{"formula": "CdDyCsSe3", "sg": "Cmcm, #63", "experiment": "volume 31.00 Å³/atom (153 K, diffraction)", "xc": "GGA-PBEsol", "mean atomic volume [Å3/atom]": 30.5}
{"formula": "alpha-sodium molybdate", "experiment": "volume 13.50 Å³/atom (298 K, diffraction)", "xc": "PBE+U", "mean atomic volume [Å3/atom]": 14.0}
{"formula": "SbF3 (antimony trifluoride)", "sg": "Ama2, #40", "experiment": "volume 16.76 Å³/atom (diffraction)", "xc": "r²SCAN", "mean atomic volume [Å3/atom]": 16.4}
{"formula": "BaSrTi2O6", "sg": "Fm-3m", "xc": "B3LYP", "mean atomic volume [Å3/atom]": 12.6}
{"formula": "cubic Laves phase Zn2Hf", "experiment": "volume 16.34 Å³/atom (diffraction)", "xc": "optB88-vdW", "mean atomic volume [Å3/atom]": 16.3}
{"formula": "B2 ScPt", "sg": "Pm-3m", "experiment": "volume 17.45 Å³/atom (diffraction)", "xc": "GGA-PBEsol", "mean atomic volume [Å3/atom]": 17.3}
{"formula": "Pd2Ga", "sg": "Pnma", "experiment": "volume 14.54 Å³/atom (diffraction)", "xc": "r2SCAN0", "mean atomic volume [Å3/atom]": 14.4}
{"formula": "Os2Sc", "sg": "P63/mmc, #194", "xc": "MACE-MPA-0 (a learned potential that was trained on PBE), at its own relaxed structure and not DFT's", "mean atomic volume [Å3/atom]": 16.8}
{"formula": "Li2Mo2O5(SeO3)2", "sg": "Pmn21", "xc": "r²SCAN", "mean atomic volume [Å3/atom]": 13.1}
{"formula": "hcp scandium", "experiment": "volume 24.81 Å³/atom (diffraction)", "xc": "PBE0", "mean atomic volume [Å3/atom]": 25.0}
{"formula": "K3B6O10Cl (KBOC)", "sg": "R3m, #160", "experiment": "volume 12.99 Å³/atom (296 K, diffraction)", "xc": "B3LYP", "mean atomic volume [Å3/atom]": 13.4}
{"formula": "LaIn3", "sg": "Pm-3m", "xc": "GGA-PBEsol", "mean atomic volume [Å3/atom]": 26.0}